1. AgCuAl2 intermetallic (P2/m), +2.4% (001) biaxial strain, out-of-plane dimension fixed: DFT (r2SCAN) DOS at E_F 0.288 states/eV per atom, ⟨v_F⟩ 9.278 10⁵ m/s, total energy per atom referenced to zero strain 12.52 meV/atom, average in-plane normal stress (+ tensile, − compressive) 5.220 GPa
2. MnPt4 intermetallic (I4/mmm): DFT (PBE) density of electronic states g(E) within roughly 0.2 eV on either side of the Fermi level 1.192 states/eV per atom, DOS spin polarization near E_F 31.53 %, largest on-site spin moment 3.620 μ_B
3. ordered CsGeCl1.5Br1.5 (P-4m2): DFT (PBE) density 3.789 g/cc, mean nearest-neighbour distance 2.950 Å, a-axis lattice constant 5.500 Å, c 10.97 Å, average Ge-site bond length (6 nearest neighbors) 2.747 Å
4. MgMo4Al intermetallic (C2/m), (001) plane strained biaxially by -2.4%: DFT (PBEsol) density of electronic states g(E) within roughly 0.2 eV on either side of the Fermi level 0.778 states/eV per atom, total energy per atom referenced to zero strain 14.91 meV/atom, average in-plane normal stress (+ tensile, − compressive) -6.163 GPa
5. ordered Mg0.25Zn0.75O (R3m), -1% uniaxial deformation along [1-100]: DFT (PBEsol) (remark: doubtful: the differences between the cells may be largely numerical noise or rounding) directionally averaged hole effective mass (harmonic mean) 0.564 m_0
6. SnGe7 (Cm): DFT (PBE) density of electronic states g(E) within roughly 0.2 eV on either side of the Fermi level 0.047 states/eV per atom
7. WZrS4, sheet: DFT (PBE) density of electronic states g(E) within roughly 0.2 eV on either side of the Fermi level 0.585 states/eV per atom
8. ordered Ga0.25Al0.75N (P3m1), -0.8% uniaxial deformation along [0001]: PBE0 calculated VBM–CBM gap 5.69 eV; vs measured: Ga0.25Al0.75N (alloy, wurtzite, P63mc): band gap 5.25 eV (film, 300 K, deep-UV photoluminescence)
9. NbN (Fm-3m): DFT (r2SCAN) atomic volume 10.7 Å3/atom; vs measured: volume 10.57 Å³/atom (diffraction)
10. ordered Hf0.25Zr0.25Ti0.5S2 (Pmm2): DFT (r2SCAN) calculated VBM–CBM gap 0.78 eV
11. C2Hf4N3Zr (Imm2): DFT (PBE) atomic volume 12.1 Å3/atom
12. Y4InN5 (yttrium indium nitride) (Immm): DFT (PBEsol) atomic volume 14.0 Å3/atom
13. In2GaBi3 (C222), -1.6% biaxial strain in the (100) plane: PBE+D3(BJ) density of electronic states g(E) within roughly 0.4 eV on either side of the Fermi level 0.374 states/eV per atom
14. Hf2TiSiO8 (I-4m2), -2.4% uniaxial strain along [110]: DFT (PBEsol) atomic volume 11.2 Å3/atom
15. TiMoCo intermetallic (Ima2), (100) plane strained biaxially by +1.2%: PET-OMat-S (machine-learned potential) total energy per atom referenced to zero strain 3.887 meV/atom, average in-plane normal stress (+ tensile, − compressive) 3.639 GPa
16. YNb intermetallic (P-6m2): PET-OMAD-S (machine-learned potential) frequency of the lowest Γ-point optical mode (negative values denote imaginary frequencies) 65.12 1/cm
17. rock-salt chromium mononitride: DFT (PBE) (remark: not the ground state) density of electronic states g(E) within roughly 0.2 eV on either side of the Fermi level 1.158 states/eV per atom, ⟨v_F⟩ 2.148 10⁵ m/s, DOS spin polarization near E_F 71.54 %, largest on-site spin moment 2.417 μ_B; vs measured: ordered moment 2.4 μB (for Cr, in the orthorhombic phase below the Néel point, by neutron diffraction)
18. S4ScSi4V2Y (I4mm), (001) plane strained biaxially by +2.4%: DFT-LDA density of electronic states g(E) within roughly 0.4 eV on either side of the Fermi level 0.490 states/eV per atom
19. ordered MgS0.5Se0.25Te0.25 (Cmmm): LAK (remark: doubtful: it includes the strain energy of another functional's geometry) formation energy per atom -1.24 eV per atom
20. IrNiSi4 (P4/mmm): DFT (r2SCAN) density of electronic states g(E) within roughly 0.2 eV on either side of the Fermi level 0.169 states/eV per atom
21. FeCoNi2B2 (iron cobalt nickel boride) (Fmm2): DFT (PBE) density of electronic states g(E) within roughly 0.2 eV on either side of the Fermi level 0.929 states/eV per atom, DOS spin polarization near E_F -36.15 %, largest on-site spin moment 1.839 μ_B
22. wurtzite ZnSe (P63mc): DFT (PBEsol) (remark: doubtful) average high-frequency dielectric constant 7.332; vs measured: ZnSe (F-43m): electronic permittivity 5.9
23. BeGa2O4 (beryllium gallium oxide) (P2_1/m), (001) plane strained biaxially by +1.2%: WC total energy per atom referenced to zero strain 2.063 meV/atom, average in-plane normal stress (+ tensile, − compressive) 2.369 GPa
24. FePdCo2 intermetallic (I4/mmm), using the FePdPt2 cell parameters: DFT (PBEsol) density of electronic states g(E) within roughly 0.2 eV on either side of the Fermi level 1.235 states/eV per atom, ⟨v_F⟩ 2.758 10⁵ m/s, DOS spin polarization near E_F -74.42 %, largest on-site spin moment 2.949 μ_B
25. CsICl2 (caesium dichloroiodide) (R-3m): PBE+D3 atomic volume 38.1 Å3/atom; vs measured: volume 35.27 Å³/atom (diffraction)
26. VCo3GeSi3 (R3): MACE-MPA-0 (machine-learned potential) formation energy per atom -0.42 eV per atom
27. Al8As4NSb3 (P3m1): DFT (PBEsol) formation energy per atom -0.21 eV per atom
28. ordered Sn0.25Si0.25Ge0.5 (Fmm2): LAK calculated E_g^dir 0.279 eV
29. Hf5ZrN6 (hafnium zirconium nitride) (P2/m): DFT (PBEsol) formation energy per atom -1.98 eV per atom
30. CoNiAl2 intermetallic (Imm2): EAM (force field) atomic volume 13.2 Å3/atom
31. MoHfCN (R3m): SevenNet-l3i5 (machine-learned potential) single-crystal elastic constant C44 96.67 GPa, Poisson's ratio (Voigt–Reuss–Hill average) 0.379, longitudinal acoustic velocity (polycrystalline average) 6.347 km/s, isotropic aggregate V_S 2.802 km/s, Θ_D (elastic) 420.6 K
32. RuBiO3 (ruthenium bismuth oxide) (Pm-3m): DFT (PBEsol) density of electronic states g(E) within roughly 0.2 eV on either side of the Fermi level 0.739 states/eV per atom, DOS spin polarization near E_F -36.91 %, largest on-site spin moment 0.639 μ_B